Within GW (G₀W₀@LDA), rhombohedral BaTiO3 [R3m] (at 7.5 GPa) is found to have a theoretical smallest direct gap of 3.563 eV. In the lab, BaTiO3 (P4mm) at ambient pressure shows a smallest direct gap of 3.05 eV (298 K, optical absorption).
Within revPBE, 3C-SiC [F-43m] (at 4 GPa) is found to have a theoretical smallest direct gap of 4.575 eV. In experiments on SiC (cubic, F-43m) at ambient pressure, the smallest direct gap is 6.0 eV (300 K).
Within LDA, ordered In0.5Al0.5N [R3m] (on the lattice of GaAlN2) is found to have a theoretical smallest direct gap of 1.480 eV. In the lab, In0.5Al0.5N (alloy, wurtzite, P63mc) shows an optical gap of 2.56 eV (film, sputtered on sapphire, degenerate n-type 10^20-10^21 cm-3, Burstein-Moss shifted).
cadmium telluride (+2% biaxial strain in the (001) plane) was studied in PBEsol, where its theoretical smallest direct gap equals 0.511 eV. Measurements on CdTe (F-43m) find a band gap of 1.4 eV (p-type electrode).
zinc-blende boron phosphide (at 20 GPa) was studied in HSE06@PBE, where its theoretical smallest direct gap equals 4.506 eV. When BP (F-43m) is measured, the smallest direct gap is 4.25 eV (film, photo- and electroreflectance).
Within PBE, α-germanium telluride (-1% biaxial strain in the (0001) plane) is found to have a theoretical smallest direct gap of 0.770 eV.
cesium auride [Pm-3m] (+0.8% biaxial strain in the (110) plane) was studied in HSE06@PBE, where its theoretical smallest direct gap equals 1.514 eV.
Within HSE06@PBE, ordered Cd0.5Zn0.5S [P-4m2] (+2.4% biaxial strain in the (001) plane, other dimensions held) is found to have a theoretical smallest direct gap of 2.381 eV.
Within HSE06@PBE, BeZnS2 [R3m] (+0.5% uniaxial strain along [0001]) is found to have a theoretical smallest direct gap of 4.500 eV.
cubic BAs [F-43m] (+2.4% uniaxial strain along [111]) was studied in GW (G₀W₀@PBE), where its theoretical smallest direct gap equals 3.651 eV. When unstrained BAs (F-43m) is measured, the smallest direct gap is 4.12 eV (298 K, ellipsometry).
Within PBEsol, CdP2O6 [P-31m] (on the lattice of CdAs2O6) is found to have a theoretical smallest direct gap of 2.691 eV.
wurtzite cadmium selenide (at 1.5 GPa) was studied in PBEsol, where its theoretical smallest direct gap equals 0.586 eV. Experiment gives CdSe (α, P63mc) at ambient pressure a band gap of 1.74 eV (298 K).
ordered In0.5Al0.5P [P-4m2] (on the lattice of GaAlP2) was studied in HSE06@PBE, where its theoretical smallest direct gap equals 1.954 eV. As measured, In0.5Al0.5P (alloy, F-43m) has a smallest direct gap of 2.61 eV (film, 6e+17 carriers per cm³, p-type cladding layer in laser structure, photoreflectance).
Within GW (G₀W₀@LDA), Li3Sb [Fm-3m] (+1.8% shear strain between [001] and [110]) is found to have a theoretical smallest direct gap of 3.085 eV. Experimentally, Li3Sb (Fm-3m) has a smallest direct gap of 3.1 eV (film, optical).
Within HSEsol, antifluorite lithium selenide (at 8 GPa) is found to have a theoretical smallest direct gap of 5.125 eV.
Within HSE06@PBE, InAl2P3 [I-4m2] is found to have a theoretical smallest direct gap of 2.566 eV.
aluminum nitride was studied in PBEsol+D3, where its theoretical smallest direct gap equals 4.126 eV. Measurements on it find a band gap of 6.2 eV (2H, 300 K).
Within PBE0, aluminum antimonide (+0.5% biaxial strain in the (001) plane) is found to have a theoretical smallest direct gap of 2.976 eV. In experiments on unstrained AlSb (F-43m), the smallest direct gap is 2.15 eV.
wurtzite ZnO [P63mc] (at 6 GPa) was studied in GLLB-SC, where its theoretical smallest direct gap equals 2.396 eV. When ZnO (P63mc) at ambient pressure is measured, the band gap is 3.2 eV (bulk).
Within LAK, LiNbO2 [P63/mmc] (+1.5% biaxial strain in the (0001) plane) is found to have a theoretical smallest direct gap of 1.831 eV.
wurtzite GeC [P63mc] (+1% biaxial strain in the (0001) plane) was studied in GW (G₀W₀@PBE), where its theoretical smallest direct gap equals 3.526 eV.
gallium phosphide (at 1 GPa) was studied in HSE06@PBE, where its theoretical smallest direct gap equals 2.911 eV. Experiment gives GaP (F-43m) at ambient pressure a smallest direct gap of 2.77 eV (298 K, spectroscopic ellipsometry).
Within SCAN, LuYO3 [P3m1] is found to have a theoretical smallest direct gap of 4.814 eV.
HfPtSi [F-43m] (+1.5% biaxial strain in the (111) plane) was studied in PBEsol, where its theoretical smallest direct gap equals 2.016 eV.